Simulation summary

Task: estimate the PET-MAD-S 1.6 (machine-learned potential) result for Sc2SiTe [R3m, no. 160].
Answer: volume 23 Å³/atom

Task: estimate the HSE06+D3(BJ) result for AgAuS2 [C2/m, no. 12].
Answer: volume 20 Å³/atom

Task: estimate the optB86b-vdW result for RuCu3Al4 [P4/mmm, no. 123].
Answer: volume 13 Å³/atom

Q: What does DFT-LDA give for MgCdPb2P4 [I-4]?
A: The volume is 25 Å³/atom.

Q: What does DFT-LDA give for CaIrRuSn2 [I-4m2, no. 119]?
A: The volume is 21 Å³/atom.

Task: estimate the r2SCAN meta-GGA result for LiCd2AlSe4 [I-42m, no. 121].
Answer: volume 26 Å³/atom

Q: What does optPBE-vdW give for Sc4GeSe2S [P2/m]?
A: The volume is 20 Å³/atom.

Task: estimate the SevenNet-0 (machine-learned potential) result for Nb11Fe [Immm, no. 71].
Answer: volume 18 Å³/atom

Q: What does r2SCAN meta-GGA give for RbScGeBr6 [P312, no. 149]?
A: The volume is 37 Å³/atom.

Task: estimate the SG4 result for B2AsN [P-4m2, no. 115] (+1.5% biaxial strain in the (001) plane).
Answer: volume 10 Å³/atom

Q: What does r2SCAN meta-GGA give for ordered In0.8Al0.2P0.2As0.8 [Imm2, no. 44]?
A: The volume is 27 Å³/atom.

Task: estimate the PET-OMAD-S (machine-learned potential) result for WNbCu3Al3 [P4mm].
Answer: volume 14 Å³/atom

Q: What does DFT (PBEsol) give for BaMnGe [P4/nmm, no. 129]?
A: The volume is 27 Å³/atom.
Measurements on it find a volume of 26.73 Å³/atom (diffraction).

Task: estimate the SevenNet-0 (machine-learned potential) result for Lu2In [P6_3/mmc, no. 194].
Answer: volume 27 Å³/atom

Task: estimate the DFT-LDA result for HfZrPtS6 [P3m1, no. 156] (+2.25% biaxial strain in the (0001) plane).
Answer: volume 20 Å³/atom

Q: What does PET-MAD-S 1.6 (machine-learned potential) give for Hf8Rh2AgAu [I4/mmm, no. 139] (-3% biaxial strain in the (110) plane)?
A: The volume is 19 Å³/atom.

Task: estimate the GFN1-xTB (tight binding) result for Ga2AlAs3 [I-4m2, no. 119] (at 1 GPa).
Answer: volume 23 Å³/atom

Task: estimate the SevenNet-l3i5 (machine-learned potential) result for LiLuNiSn [F-43m, no. 216] (+2% biaxial strain in the (001) plane).
Answer: volume 17 Å³/atom

Task: estimate the GFN1-xTB (tight binding) result for Ga4AlP4As [Imm2] (-1.6% biaxial strain in the (010) plane).
Answer: volume 22 Å³/atom

Q: What does DFT (PBEsol) give for MnRe3Ga4Si4 [I4mm, no. 107] (-1.5% uniaxial strain along [110])?
A: The volume is 13 Å³/atom.

Q: What does r2SCAN+D3(BJ)-ATM give for LuHfSbO6 [P312]?
A: The volume is 13 Å³/atom.

Task: estimate the DFT-LDA result for CrAu2 [P63/mmc] (remark: not the ground state; doubtful).
Answer: volume 15 Å³/atom

Task: estimate the SevenNet-0 (machine-learned potential) result for ordered LiGaS1.5Se0.5 [C2, no. 5].
Answer: volume 21 Å³/atom

Q: What does MACE-MPA-0 (machine-learned potential) give for Rb2SrOsO6 [Fm-3m, no. 225]?
A: The volume is 17 Å³/atom.